hexagonal AlTiZr (space group P6₃/mmc) was studied in PBEsol+DMFT at 600 K with a fixed double counting, paramagnetic, where its paramagnet's gap by DMFT equals 0.0 eV, its mass enhancement by DMFT equals 1.13, its electronic heat capacity coefficient γ by DMFT, per formula unit equals 8.4 mJ/(mol K²), its largest instantaneous local moment along one axis by DMFT equals 1.66 μB and its paramagnet's largest lasting local moment along one axis by DMFT equals 0.20 μB. the orthorhombic MgO₄S(112) surface (space group Cmcm) was studied in DFT (r2SCAN), where its ionization potential equals 8.3 eV. The (103) surface of SrPd2Bi2 (space group P21/m) was studied in DFT (r2SCAN), where its surface energy equals 0.6 J/m2. Within the RPA on formation and cohesion (on r²SCAN's orbitals), cubic FeTi₃ (space group Fm3̄m) is found to have a cohesive energy by the RPA of 4.41 eV per atom. hexagonal AsKZn (space group P6₃/mmc) was studied in DFT (r2SCAN), where its bulk modulus equals 36 GPa. the cubic Al₂LiPt(331) surface (space group Fm3̄m) was studied in DFT (PBEsol), where its surface energy equals 1.4 J/m2. ScAg2In (space group Fm-3m) was studied in r²SCAN+rVV10, where its magnetic moment equals 0.0 μB/atom. Within AFQMC on the volume (with the RPA's size correction), tetragonal Ag₂BGaS₄ (space group I4̄) is found to have a bulk modulus by AFQMC of 82.6 GPa, a volume by AFQMC of 18.64 Å³ per atom and a correction by AFQMC to the volume of -0.7 %. Within r²SCAN+rVV10, orthorhombic BaIn₂Te₄ (space group Cccm) is found to have a formation energy of -1.0 eV/atom. Within DFT (r2SCAN), hexagonal AlAuTi (space group P6₃/mmc) is found to have a calculated band gap of 0.0 eV. Within optB86b-vdW, GaPSe2S2 (space group P222) is found to have a density of 3.37 g/cm³ and an energy above competing phases of 60 meV/atom. In the lab, CaZn2 (Imma) shows a formation enthalpy of -22.5 kcal/mol (298 K). CaZn2 (space group P63/mmc) was studied in DFT (PBEsol), where its formation energy equals -0.3 eV/atom. Within r²SCAN+rVV10, monoclinic AuLiSe₂ (space group C2/m) is found to have a volume of 22 Å³/atom. Within r²SCAN+U, Cu11Mn13O32 (space group R3) is found to have a formation energy of -1.5 eV/atom. CoAlSi (space group Pnma) was studied in DFT (r2SCAN), where its formation energy equals -0.4 eV/atom. Within r²SCAN+rVV10, CsSnS3 (space group P-1) is found to have a formation energy of -0.9 eV/atom. Within r²SCAN+rVV10, monoclinic F₃InSn (space group Cm) is found to have a formation energy of -2.2 eV/atom. When BLiO2 (P21/c) is measured, the optical gap is 7.56 eV (vacuum-UV transmission cutoff). Within hybrid DFT (HSE06), tetragonal BLiO₂ (space group I4̄2d) is found to have a calculated least direct gap of 9.29 eV. orthorhombic CoFe₅Ga₂ (space group Pbam) was studied in DFT (PBEsol), where its magnetic moment equals 1.6 μB/atom. The (111) surface of Hf3ZnO (space group Pm-3m) was studied in DFT (r2SCAN), where its surface energy equals 1.4 J/m2. cubic LiRu₂W (space group Fm3̄m) was studied in DFT (r2SCAN), where its magnetic moment equals 0.0 μB/atom. zinc-blende InP (space group F-43m) was studied in AFQMC on cohesion (against r²SCAN), where its correction by AFQMC to the cohesive energy equals 0.12 eV per atom. Measurements on I2Pb (P-3m1) find a shear modulus of 6.59 GPa (CdI2 type, 298 K, Hill average from single-crystal constants, Brillouin scattering). 2H-I₂Pb (space group P3̄m1) was studied in r²SCAN+rVV10, where its shear modulus equals 7 GPa and its Young's modulus equals 18 GPa. the monoclinic Cl₅K(021) surface (space group Cm) was studied in r²SCAN+rVV10, where its surface energy equals 0.1 J/m2.